CaWN₂ [No. 194]
functional: r²SCAN
heat of formation: -1.1 eV/atom

hcp Zr, (112̄1) facet
functional: r²SCAN
vacuum work function: 3.3 eV
expt.: Zr (P63/mmc): work function = 4.12 eV (thermionic emission)

CsNi₆Ir₃In₈Sb₂ [No. 166]
functional: r²SCAN+rVV10
heat of formation: -0.2 eV/atom

InSe [No. 58]
functional: HSE06 with spin-orbit coupling
computed Eg: 1.6 eV
expt.: InSe (layered bulk crystal, polytype not specified, R3m): band gap = 1.35 eV (optical transmission)

Th₃Sb₂Te [No. 71]
functional: RPBE
hydrogen adsorption energy calculated with the RPBE functional: 0.03 eV

Y₂Ti₂Si₂O₁₁ [No. 14]
functional: r²SCAN
net spin moment: 0.0 μ_B/atom

Mn₂HfO₆ [No. 162], (112̄2) facet
functional: r²SCAN
surface formation energy: 1.6 J m⁻²

YAuS2 [R-3m], P on S's site
functional: the study of a defect (r²SCAN+rVV10, against HSE06's band edges)
defect formation energy at mid-gap under the most favorable growth conditions: 2.97 eV

NiAl₃ [No. 12], (110) facet, without spin polarization
functional: r²SCAN
vacuum work function: 4.3 eV

Ra4TiO6 [I4/mmm]
functional: r²SCAN
mass density: 8.35 g cm⁻³
energy relative to competing phases: 48 meV atom⁻¹
cohesive energy: 5.42 eV/atom

Fe₂Pd₅Pt₂ [No. 8]
functional: r²SCAN
maximum atomic magnetic moment μ_max: 3.53 μB
magnetisation μ0M: 0.82 T
absolute DOS spin polarization at EF: 38 %
magnetic energy difference ΔE = E_other − EFM (lowest-energy other order): 46 meV per magnetic atom

InGeAsO6 [P312]
functional: HSE06
computed smallest direct gap: 4.14 eV
computed energy gap including spin-orbit interaction: 3.98 eV
mass density: 6.33 g cm⁻³
energy relative to competing phases: -9 meV atom⁻¹

ZnGeMoO₆ [No. 60]
functional: HSE06
computed smallest direct gap: 3.53 eV
computed energy gap including spin-orbit interaction: 3.37 eV
mass density: 5.92 g cm⁻³
energy relative to competing phases: 125 meV atom⁻¹

K₅GdO₄ [No. 59]
functional: r²SCAN+rVV10
heat of formation: -1.9 eV/atom

SbS₂ [No. 12]
functional: r²SCAN+rVV10
mass density: 4.30 g cm⁻³
energy relative to competing phases: 7 meV atom⁻¹
cohesive energy: 3.24 eV/atom

Al₂MoO₆ [No. 136]
functional: r²SCAN
mass density: 4.73 g cm⁻³
energy relative to competing phases: 60 meV atom⁻¹
cohesive energy: 6.03 eV/atom

BaSr₃N₂Br₂ [No. 166]
functional: r²SCAN
heat of formation: -1.5 eV/atom

Cu₃Ga₃Si₅P₈S₄ [No. 82]
functional: HSE06 with spin-orbit coupling where it matters, at 300 K
hole density-of-states effective mass (HSE06): 2.49 m₀

Zr₃FeN [No. 63], (011) facet
functional: r²SCAN
vacuum work function: 3.7 eV

Ta₃Te₂ [No. 139], (001) facet
functional: r²SCAN+rVV10
vacuum work function: 3.8 eV

PaNi [Cmcm], (150) surface, no spin
functional: r²SCAN
vacuum work function: 3.2 eV

CdSnN₂ [No. 33]
functional: r²SCAN
G-modulus: 51 GPa
elastic modulus: 135 GPa

RhCu₃H [No. 156]
functional: LDA
K0: 204 GPa

CaMgSbBr [No. 186]
functional: HSE06 with spin-orbit coupling where it matters, at 300 K
hole density-of-states effective mass (HSE06): 0.64 m₀

Sr₇Sn₂₃Sb₂O₃₂ [No. 1]
functional: r²SCAN
mass density: 5.67 g cm⁻³
energy relative to competing phases: 114 meV atom⁻¹
cohesive energy: 4.59 eV/atom

Cu₁₆Ga₇SnB₈PS₃₁ [No. 1]
functional: r²SCANh
net spin moment: 0.0 μ_B/atom

Ba₄Sr₂C₉ [No. 12]
functional: HSE06
computed Eg: 0.8 eV

Sc₆Nb₃C₈ [No. 162]
functional: LDA
heat of formation: -0.6 eV/atom

Ni₂Zn₃Si [No. 227]
functional: r²SCAN
heat of formation: -0.3 eV/atom

Mg₇MnScGa₈Al₇O₃₂ [No. 1]
functional: r²SCAN
mass density: 4.60 g cm⁻³
energy relative to competing phases: 19 meV atom⁻¹
cohesive energy: 5.62 eV/atom

Pd5Be4P [Amm2]
functional: r²SCAN
heat of formation: -0.5 eV/atom

Ga₃IO₈ [No. 3]
functional: optB86b-vdW
mass density: 6.13 g cm⁻³
energy relative to competing phases: 41 meV atom⁻¹